Task: estimate the DFT (PBEsol) result for Hf2Zn (I4/mmm).
Answer: volume per atom 19.1 Å^3/atom

Q: What does DFT (PBEsol) give for PbSnSe2 (P4/mmm)?
A: The volume per atom is 27.4 Å^3/atom.

Task: estimate the r2SCAN meta-GGA result for C15 V2Ta (biaxially strained by +0.8% in the (111) plane).
Answer: volume per atom 15.0 Å^3/atom
Experimentally, unstrained V2Ta (Fd-3m) has a volume of 15.29 Å³/atom (diffraction).

Task: estimate the r2SCAN meta-GGA result for YVO4 (P2/c).
Answer: volume per atom 11.7 Å^3/atom
In the lab, YVO4 (I41/amd) shows a volume of 13.28 Å³/atom (diffraction).